crystal; symmetry; system; method; remark; result; observed
FeYAsS; P4/nmm; -; SevenNet-l3i5 (machine-learned potential); doubtful: it relaxed to a cell whose proportions differ from the given one's by over 8%; elastic stiffness coefficient c44 41.60 GPa; -
HfPtSi; Pnma; biaxial ε∥ = +1.5%, (001) plane; PET-OMat-S+D3(BJ) (machine-learned potential); -; mean atomic volume 16.0 Å³ per atom; unstrained HfPtSi (Pnma): volume = 15.91 Å³/atom (diffraction)
Hf3Mo3C2N4; P3m1; -; DFT (LDA); -; ΔEf -0.93 eV/atom; -
HgMg2STe3Zn; Pmm2; biaxial ε∥ = -1%, (001) plane; DFT (LDA); -; conduction-band effective mass 0.10 mₑ; -
MoReS2Se2; P-6m2; -; DFT (PBE); -; "electronic DOS in a window of about ±0.2 eV centered on the Fermi energy 0.490 states/eV per atom; DOS spin polarization near EF 5.77 %; largest single-site spin moment (m_max) 0.288 μ_B"; -
FeNiPbZn; P4mm; -; DFT (PBEsol); -; "calculated density 10.67 g/cm3; average nearest-neighbor distance 2.591 Å; cell parameter a 3.050 Å; unit-cell edge length c 6.474 Å; ⟨dNN⟩ (Zn site, 8-fold coordination) 2.522 Å"; -
Ni; Fm-3m; -; DFT (PBEsol); -; B0 232 GPa; bulk modulus = 177 GPa (polycrystal, 293 K, soft)
HfSiO4 (hafnium(IV) silicate); Cmmm; -; DFT (PBEsol); -; "calculated density 7.414 g/cm3; average nearest-neighbor distance 1.848 Å; cell parameter a 6.329 Å; lattice parameter b 6.502 Å; unit-cell edge length c 2.945 Å; ⟨dNN⟩ (Hf site, 6-fold coordination) 2.049 Å"; HfSiO4 (hafnon, zircon type, I41/amd): density = 7 g/cm³